PBE+U gives La2Cr2GeO9 in C2/m, no. 12 a lattice parameter along the a axis of 17.18 angstrom, a cell parameter along the b axis of 5.853 angstrom, a c lattice constant of 7.608 angstrom and a conventional unit-cell parameter β of 111.3 deg.
PBE+D3(BJ) predicts that ZnSiN2 in P-6m2, no. 187 (at 12 GPa) has a mean atomic volume of 10.5 Å3/atom.
PET-OMat-S (machine-learned potential) predicts that MnNiZn2Te4 in Pmm2 (+1% biaxial strain in the (001) plane) has an E_strain of 0.623 meV per atom and an avg. in-plane stress (+ = tension) of 0.353 GPa.
DFT (PBEsol) gives HgSe in F-43m, no. 216 (on the lattice of HgS) a mean NN distance of 2.550 angstrom and an average nearest-neighbor distance at the 4-coordinate Se site of 2.550 angstrom.
DFT (PBE) gives MnPBr in Pca21, no. 29 (no spin) an energy referenced to the solution from a ferromagnetic initial guess of 314.9 meV per Mn atom.
DFT-LDA gives a sheet of HfSe2 a hole effective mass mh* harmonically averaged over directions of 0.154 m0.
SCAN gives Mg2InVO6 in Cc, no. 9 (+3% biaxial strain in the (001) plane) a theoretical band gap of 2.07 eV.
DFT (PBE) predicts that LiLaPbP2 in Pmmm has a lattice parameter along the a axis of 4.080 angstrom, a cell parameter along the b axis of 4.176 angstrom, a c lattice constant of 6.509 angstrom, a ρ of 6.214 g/cm3 and a mean NN distance of 2.703 angstrom.
DFT-LDA gives ordered InSe0.5S0.5 in P-6m2, no. 187 (remark: doubtful: the gap is so narrow that the bands may be inverted) a hole effective mass mh* harmonically averaged over directions of 0.106 m0.
DFT (PBEsol) predicts that Li2VSe2 in P-4m2, no. 115 (+6.75% shear strain between [001] and [100]) has a theoretical band gap of 0.00 eV.
Stillinger-Weber (force field) gives a sheet of MoSeTe (+0.75% uniaxial strain in its plane, at right angles to a shortest lattice vector) an E_strain of 0.530 meV per atom and a σ2D (uniaxial, tensile positive) of 0.660 N/m.
r2SCAN meta-GGA gives AlGaN2 in P3m1 (-1% biaxial strain in the (11-20) plane) an E_strain of 2.870 meV per atom and an avg. in-plane stress (+ = tension) of -4.235 GPa.
PET-OMAD-S (machine-learned potential) predicts that PbSn4S5 in I4/mmm has a K0 of 60 GPa.
MACE-MPA-0 (machine-learned potential) predicts that CuGaCr2Se6 in R3 (+1% uniaxial strain along [0001]) has a mean atomic volume of 21.1 Å3/atom.
PET-OMAD-S (machine-learned potential) gives ordered Sn0.5Si0.5O2 in P21/c, no. 14 (+1.2% biaxial strain in the (001) plane) an E_strain of 3.227 meV per atom and an avg. in-plane stress (+ = tension) of 4.326 GPa.
DFT (PBE) gives KYGa2Sb2 in Pmm2, no. 25 (at 1.5 GPa) a mean atomic volume of 28.0 Å3/atom.
DFT (PBE) predicts that Tl2MnCoBr6 in P-3m1, no. 164 (+0.75% biaxial strain in the (0001) plane) has a lattice parameter along the a axis of 7.524 angstrom, a c lattice constant of 6.343 angstrom, a ρ of 5.350 g/cm3, a mean NN distance of 2.780 angstrom, a shortest bond length from Tl to its first coordination sphere of 3.461 angstrom and a d_max from Tl to its first coordination shell of 3.786 angstrom.
optB88-vdW predicts that InGaAl2Se6 in R3 (+2.4% biaxial strain in the (0001) plane, other dimensions held) has a theoretical band gap of 0.00 eV.
PET-OMat-S (machine-learned potential) predicts that Au3CuSn4 in P2/m, no. 10 (-3% uniaxial strain along [001]) has a mean atomic volume of 22.6 Å3/atom.
r2SCAN meta-GGA gives ZrNbCl6 in Fm-3m a near-Fermi-level density of states (DOS, window half-width ≈ 0.2 eV) of 0.647 states/eV per atom.
MACE-MPA-0 (machine-learned potential) gives V3Al2N in P4132, no. 213 (+1% biaxial strain in the (001) plane) an E_strain of 2.922 meV per atom and an avg. in-plane stress (+ = tension) of 3.789 GPa.
r2SCAN meta-GGA predicts that Re2RuB2 in P4/mbm, no. 127 has a ΔHf of -0.11 eV per atom.
EAM (force field) predicts that Ti in Fm-3m, no. 225 has a mean atomic volume of 17.9 Å3/atom. As measured, Ti (P63/mmc) has a volume of 17.66 Å³/atom (diffraction).
GFN1-xTB (tight binding) predicts that anatase TiO2 in I41/amd, no. 141 (+3% biaxial strain in the (001) plane) has a lowest q = 0 optical phonon frequency ν_opt (minus sign if imaginary) of -152.8 1/cm.
DFT (PBEsol) gives WReO6 in P4/mmm, no. 123 (on the lattice of WMoO6) a mean NN distance of 1.892 angstrom and an average nearest-neighbor distance at the 6-coordinate Re site of 1.893 angstrom.
PET-OMAD-S (machine-learned potential) predicts that ordered W0.5Mo0.5N in P3m1, no. 156 has a lowest q = 0 optical phonon frequency ν_opt (minus sign if imaginary) of 86.10 1/cm.
DFT-LDA predicts that Al3P2As in P3m1 (+1.12% shear strain between [11-20] and [1-100]) (remark: doubtful) has an electron band mass of 0.32 m0.
DFT (PBEsol) predicts that GeSi3O8 in Immm (at 2 GPa) has a mean atomic volume of 8.2 Å3/atom.
revPBE gives Sn2GeC in P-4m2, no. 115 (+1% biaxial strain in the (001) plane) (remark: doubtful) a near-Fermi-level density of states (DOS, window half-width ≈ 0.2 eV) of 0.113 states/eV per atom.
DFT (PBE) predicts that CuAlNBr in R3m has a mean atomic volume of 18.3 Å3/atom.
HSE06 hybrid DFT gives α-B (-2.4% biaxial strain in the (10-10) plane, other dimensions held) a theoretical band gap of 1.83 eV. When unstrained B (phase not stated) is measured, the band gap is 1.55 eV (298 K).
r2SCAN meta-GGA gives Sn11VO24 in Pmm2, no. 25 (on the lattice of Zr11VO24) (remark: doubtful) a near-Fermi-level density of states (DOS, window half-width ≈ 0.4 eV) of 0.090 states/eV per atom.